DFT results

crystal, space group, case, theory, remark, result, experiment
TiTaCu2, P-6m2, -, DFT-r2SCAN, -, volume per atom 14.8 A^3/atom, -
ZrWVN2, Cc, -, DFT-r2SCAN, -, volume per atom 11.7 A^3/atom, -
CaMg2Se3, Immm, -, DFT-PBEsol, -, incompressibility 59 GPa, -
NbIr5, Cmmm, -, DFT-r2SCAN, -, calculated band gap 0.00 eV, -
Sr2OIBr, Ima2, biaxially strained by +1.5% in the (100) plane, DFT-HSE06, -, volume per atom 31.4 A^3/atom, -
BFCl2, Cmcm, 1.5 GPa, HSE06+D3, -, lowest zone-centre optic mode frequency (negative when imaginary) 38.50 cm-1, -
Ga3AlN3Sb, P3m1, -, DFT-HSE06, -, formation energy per atom -0.31 eV/atom, -
TaNi, P4/nmm, -, EAM (force field), without LO-TO splitting, highest optical phonon frequency at Γ 232 cm-1, -
PdBaAs, P-6m2, -, DFT-PBEsol, -, second-order elastic constant C13 37.44 GPa; second-order elastic constant C33 90.66 GPa; second-order elastic constant C44 25.17 GPa; ν_VRH 0.328; longitudinal sound velocity v_l (polycrystalline) 3.845 km/s; transverse acoustic velocity v_T in polycrystalline form 1.944 km/s, -
Sr2CuO4, I4/mmm, -, DFT-r2SCAN, -, density of states N(E) averaged over approximately E_F ± 0.2 eV 0.333 states/eV per atom, -
Mg2ZnCdPt2O8, Imm2, -0.5% strain applied along the [010] axis, DFT-PBEsol, -, volume per atom 11.5 A^3/atom, -
ZrS3, P21/m, +1.5% uniaxial strain along [010], GLLB-SC, -, calculated band gap 2.37 eV, "unstrained ZrS3 (ZrSe3 type, P21/m): optical gap = 2.2 eV (optical absorption)"
Hg3S2Se, P63mc, -, HISS, -, calculated minimum direct band gap 0.451 eV, -
ZnHgS2, I-42d, -, DFT-HSE06, -, formation energy per atom -0.60 eV/atom, -
RbIrSe2, R-3m, -, WC, doubtful: it includes the strain energy of another functional's geometry, formation energy per atom -0.62 eV/atom, -
In2PSb, Cm, -, DFT-PBEsol, -, incompressibility 53 GPa, -
LuGa2Ge2, I4/mmm, at the lattice parameters of LaGa2Ge2, HISS, -, calculated band gap 0.00 eV, -
KTlH2I4, I422, -, r2SCAN+SOC, -, volume per atom 34.2 A^3/atom, -
Ba2PdO4, Cmmm, -, DFT-PBEsol, -, lowest zone-centre optic mode frequency (negative when imaginary) 66.94 cm-1, -
L12 Pt3Ag, -, +0.8% strain applied along the [001] axis, DFT-PBEsol, -, volume per atom 15.3 A^3/atom, unstrained Pt3Ag (Pm-3m): volume = 14.83 Å³/atom (diffraction)
Y6Al2C, Fm-3m, at the lattice parameters of Y6Al2O, DFT-r2SCAN, -, electron-phonon coupling constant λ 0.478; mean free path of electrons at room temperature 4.066 nm, -
InGaTeS5, P1, -, evGW@r2SCAN, -, calculated band gap 3.59 eV, -
chalcopyrite CuBSe2, I-42d, biaxially strained by +0.5% in the (001) plane, DFT-r2SCAN, -, elastic strain energy 0.358 meV atom⁻¹; average in-plane stress (σ_xx + σ_yy)/2 (tensile > 0) 0.678 GPa, -
MoW5, C2/m, -, DFT-r2SCAN, -, lowest zone-centre optic mode frequency (negative when imaginary) 127.3 cm-1, -